WC gives RbHgF3 [Pm-3m] (+2% biaxial strain in the (001) plane) a calculated Eg of 0.34 eV.

GLLB-SC gives BeZnSeTe [P3m1] (+3% biaxial strain in the (0001) plane, other dimensions held) an average electron effective mass of 0.25 m_e.

WC predicts that BaGaGeH [P3m1] has a cell volume per atom of 20.7 Å³ per atom.

GGA-PBE gives tetragonal Hf2Fe4SnC [P4/mmm] (cell parameters taken from Ti2Fe4SnC) (remark: doubtful: the average over energy may be far from the value at the Fermi level itself, and can even change the other way) a DOS near EF (about ±0.2 eV) of 0.195 states/eV per atom.

r2SCAN+D3(BJ) gives GaAlB2N4 [Cm] (-1% biaxial strain in the (100) plane) an average electron effective mass of 0.86 m_e.

GGA-PBEsol gives SrCaO2 [P-6m2] (+2% uniaxial strain along [1-100]) a reciprocal of the direction-averaged inverse hole effective mass of 0.781 m_e, a strain energy Es of 2.425 meV atom⁻¹ and a uniaxial normal stress (compression negative) of 2.739 GPa.

PET-OMat-S+D3(BJ) (machine-learned potential) gives tetragonal ScInN2 [P4/mmm] (uniaxially strained by +0.75% along [001]) a cell volume per atom of 12.1 Å³ per atom.

SevenNet-0 (machine-learned potential) predicts that rhombohedral Zr2NO [R-3m] has a second-order elastic constant C44 of 58.10 GPa, a Poisson's ratio (Voigt–Reuss–Hill average) of 0.390, a longitudinal acoustic velocity (polycrystalline average) of 6.094 km s⁻¹, a polycrystalline transverse sound velocity of 2.592 km s⁻¹ and a θD from the mean sound velocity of 378.2 K.

HSE06@PBE gives GeSi2 [I-4m2] (-1% uniaxial strain along [001]) a calculated Eg of 0.97 eV.

PW91 gives monoclinic HfO2 [P21/c] ((001) biaxial strain, ε = +1%) a cell volume per atom of 11.9 Å³ per atom. In the lab, unstrained HfO2 (P21/c) shows a volume of 11.53 Å³/atom (diffraction).

PET-OMat-S (machine-learned potential) predicts that rhombohedral Cs4HfZrI12 [R-3m] has a cell volume per atom of 48.2 Å³ per atom.

HSE06@PBE predicts that rhombohedral Pb2SnHfO6 [R3m] (remark: doubtful: the step to a band edge, which was taken from another method's bands, may not hold here) has a calculated direct gap Eg,dir of 4.538 eV.

LDA predicts that cubic Rb3Sr [Pm-3m] has a calculated Eg of 0.00 eV.

PBEsol+D3 predicts that rhombohedral SnSi6C7 [R3m] (uniaxially strained by -0.75% along [0001]) has a reciprocal of the direction-averaged inverse hole effective mass of 0.594 m_e.

rev-vdW-DF2 predicts that hexagonal MoPI [P-6m2] (under an applied pressure of 1 GPa) has an a-axis lattice constant of 3.381 Å, a unit-cell parameter c of 12.31 Å, a density of 6.915 g/cm3, a mean nearest-neighbour distance of 2.617 Å, a minimum first-shell coordination distance d_min of I of 2.797 Å and a maximum distance from I to its first-shell neighbors of 2.797 Å.

r²SCAN predicts that monoclinic TiRuPd2Si8 [P2/m] (under an applied pressure of 4 GPa) has a calculated Eg of 0.00 eV.

GGA-PBEsol predicts that Na3SbAs2Br2 [Fmm2] (on the lattice of Na3SbAs2I2) has a mean nearest-neighbour distance of 2.816 Å and an average Br-site bond length (6 nearest neighbors) of 3.195 Å.

GGA-PBEsol gives orthorhombic SnGe3O8 [Immm] (uniaxially strained by -0.8% along [010]) a reciprocal of the direction-averaged inverse hole effective mass of 1.307 m_e, a strain energy Es of 0.877 meV atom⁻¹ and a uniaxial normal stress (compression negative) of -3.024 GPa.

GGA-PBE gives cubic Si5C3 [P-43m] ((001) biaxial strain, ε = -3%) a lowest ω_opt(Γ) (< 0 if imaginary) of 238.3 1/cm.

GGA-PBE predicts that monoclinic GeBiSbTe4 [P2] has an a-axis lattice constant of 7.401 Å, a b-axis length of 9.176 Å, a unit-cell parameter c of 7.405 Å, a density of 6.393 g/cm3, a mean nearest-neighbour distance of 2.885 Å and a lattice angle β of the conventional cell of 109.3 degrees.

LDA gives NiPtF6 [R-3] (+1.5% biaxial strain in the (0001) plane) a magnetic moment of 0.25 μ_B/atom. When unstrained NiPtF6 (LiSbF6 type, R-3) is measured, the saturation moment per atom is 0.136 μB (4.2 K, magnetization vs 1/H).

r²SCAN predicts that t-ZrO2 (under an applied pressure of 7.5 GPa) has an average electron effective mass of 0.81 m_e.

GGA-PBE predicts that spinel Sn3N4 [Fd-3m] (under an applied pressure of 3 GPa) has a cell volume per atom of 13.4 Å³ per atom.

RPBE gives fluorite-type MgF2 a formation energy of -3.22 eV per atom. In the lab, MgF2 (P42/mnm) shows a formation enthalpy of -1113 kJ/mol (298 K).